According to r2SCAN, Ti₅MoSb₂ in P4̄m2, No. 115 has a ΔE_f of -0.41 eV atom⁻¹. According to r²SCAN+rVV10, Ba₂Cu₄O₅Br₂ in I4/m, No. 87 has a ΔE_f of -1.53 eV atom⁻¹. According to PBE, NaBH₄ (sodium borohydride) in P6₃mc, No. 186 has a ΔE_f of -0.30 eV atom⁻¹. In the lab, NaBH4 (Fm-3m) shows a formation enthalpy of -188.6 kJ/mol, or -0.3258 eV/atom (298 K). According to r2SCAN, KSrGdWO₆ in F4̄3m, No. 216 has a ΔE_f of -2.90 eV atom⁻¹. According to HSE06, CaTaO₂N (calcium tantalum oxynitride) in I2₁2₁2₁, No. 24 has a calculated E_g of 2.26 eV. When CaTaO2N (orthorhombic perovskite, Pnma) is measured, the band gap is 2.4 eV (powder, diffuse reflectance). At the r²SCAN+U level, YSbO₃ in R3̄, No. 148 shows a ΔE_f of -2.66 eV atom⁻¹. According to GW (G0W0 from r²SCAN), Na₃LuSb₂ in I4̄2d, No. 122 (start: r²SCAN) has a calculated E_g of 2.35 eV. At the HSE06 level, Ba₂CuSbTe in P6₃/mmc, No. 194 shows a calculated minimum direct band gap of 1.46 eV. According to r²SCAN+U, CoF3 in Pnma has a volumetric mass density of 3.90 g/cm³. Measurements on CoF3 (hexagonal, R-3c) find a density of 3.88 g/cm³. At the G0W0 from HSE06 level, Ca2As in I4/mmm (start: HSE06) shows a min. E_g^dir (G0W0, HSE06 start) of 0.90 eV and a minimum direct gap minus fundamental gap (G0W0 on HSE06) of 0.05 eV. According to HSE06, Sc₂Ga₂Te₅ in P3m1, No. 156 has a calculated minimum direct band gap of 1.38 eV. According to r²SCAN+rVV10, ordered In₀.₅Al₀.₅Te in I4cm, No. 108 has a ΔE_f of -0.46 eV atom⁻¹. According to PBE, PtGeS in Pca2₁, No. 29 has a total magnetic moment per atom of 0.00 μ_B/atom. At the r2SCAN level, Cs₂UPoO₆ in Fm3̄m, No. 225 shows a volumetric mass density of 7.91 g/cm³, a formation energy ΔE_cp relative to the most competing phases of 63 meV/atom and a cohesive energy per atom of 4.85 eV atom⁻¹. According to r2SCAN, BaZn₆Al₂ in R3̄m, No. 166 has a total magnetic moment per atom of 0.00 μ_B/atom. According to r²SCAN+rVV10, Tl2TeCl4 in P4/mmm has a total magnetic moment per atom of 0.00 μ_B/atom.